Zr2HfN3 (space group Immm); PET-OMat-S (machine-learned potential); lowest zone-centre optic mode frequency (negative when imaginary) 123.7 1/cm
KAgPbN2 (space group P-4m2); PBE; lowest zone-centre optic mode frequency (negative when imaginary) -49.34 1/cm
SnS2, sheet, +0.75% biaxial strain in its plane; PET-OMat-S+D3(BJ) (machine-learned potential); lowest zone-centre optic mode frequency (negative when imaginary) 190.5 1/cm
Pb4C3Ge (space group P-43m); SevenNet-0 (machine-learned potential); lowest zone-centre optic mode frequency (negative when imaginary) 39.27 1/cm
α-Ti, +0.5% [1-100] uniaxial strain; PBE; lowest zone-centre optic mode frequency (negative when imaginary) 132.7 1/cm
hexagonal CrSi2; SevenNet-0 (machine-learned potential); lowest zone-centre optic mode frequency (negative when imaginary) 119.0 1/cm
NbAl5 (space group R-3c); PET-OMat-S (machine-learned potential); lowest zone-centre optic mode frequency (negative when imaginary) 145.1 1/cm
ordered ZnS0.5Se0.5 (space group P3m1), at 3 GPa; Stillinger-Weber (force field); lowest zone-centre optic mode frequency (negative when imaginary) 60.03 1/cm
MgHfO3 (space group R3m); PBE; lowest zone-centre optic mode frequency (negative when imaginary) -66.59 1/cm; direction-averaged optical dielectric constant 3.894; long-wavelength index of refraction (isotropic average) 1.973; birefringence Δn (ne − no) -0.041
alpha-alane (AlH3), at 1.5 GPa; PET-MAD-S 1.6+D3(BJ) (machine-learned potential); lowest zone-centre optic mode frequency (negative when imaginary) 300.2 1/cm
Na3ClI2 (space group P-3m1); PBE; lowest zone-centre optic mode frequency (negative when imaginary) 42.38 1/cm; direction-averaged optical dielectric constant 3.111
zircon-type ThGeO4, -1% [100] uniaxial strain; r2SCAN; lowest zone-centre optic mode frequency (negative when imaginary) 101.0 1/cm; direction-averaged optical dielectric constant 3.729; long-wavelength index of refraction (isotropic average) 1.931; vs measured: unstrained ThGeO4 (I41/amd): refractive index 1.954 (at 589 nm, along c, polarizing microscope)
TaTiN2 (space group P4/mmm); CHGNet 0.3.0 (machine-learned potential); lowest zone-centre optic mode frequency (negative when imaginary) -133.5 1/cm
wurtzite GaAs (space group P63mc), -2.25% [11-20] uniaxial strain; GFN1-xTB (tight binding); lowest zone-centre optic mode frequency (negative when imaginary) 45.89 1/cm
GeSi8C (space group Imm2); PET-OMAD-S (machine-learned potential); lowest zone-centre optic mode frequency (negative when imaginary) 90.79 1/cm
ZrGeO4 (space group P4/nbm); PBE+U+D3(BJ)-ATM; lowest zone-centre optic mode frequency (negative when imaginary) 137.8 1/cm
CuO (space group P42/mmc), -1% uniaxial strain along [110]; AM05; lowest zone-centre optic mode frequency (negative when imaginary) 163.6 1/cm
alpha-NiS (space group P63/mmc), (0001) biaxial strain, ε∥ = +2.4%, ε⊥ = 0; PBEsol; lowest zone-centre optic mode frequency (negative when imaginary) 57.94 1/cm
TeMoO6 (space group P4/mbm); MACE-MPA-0 (machine-learned potential); lowest zone-centre optic mode frequency (negative when imaginary) -204.4 1/cm
antiperovskite Ti3AlN, +3% [110] uniaxial strain; MACE-MPA-0+D3(BJ) (machine-learned potential); lowest zone-centre optic mode frequency (negative when imaginary) 175.4 1/cm
Ag6GaSb (space group Pmm2); SevenNet-l3i5 (machine-learned potential); lowest zone-centre optic mode frequency (negative when imaginary) 45.86 1/cm
SnGeSeTe (space group Pmm2); PET-MAD-S 1.6 (machine-learned potential); lowest zone-centre optic mode frequency (negative when imaginary) -27.69 1/cm
nickeline (NiAs) (space group P63/mmc); MACE-MPA-0 (machine-learned potential); lowest zone-centre optic mode frequency (negative when imaginary) 96.70 1/cm
α-Na2MoO4, (111)-plane biaxial strain: +0.75%; PBE; lowest zone-centre optic mode frequency (negative when imaginary) 106.0 1/cm; direction-averaged optical dielectric constant 2.849; long-wavelength index of refraction (isotropic average) 1.688; birefringence Δn (ne − no) 0.000; vs measured: unstrained Na2MoO4 (Fd-3m): refractive index 1.714 (powder, at 589 nm, grain immersion)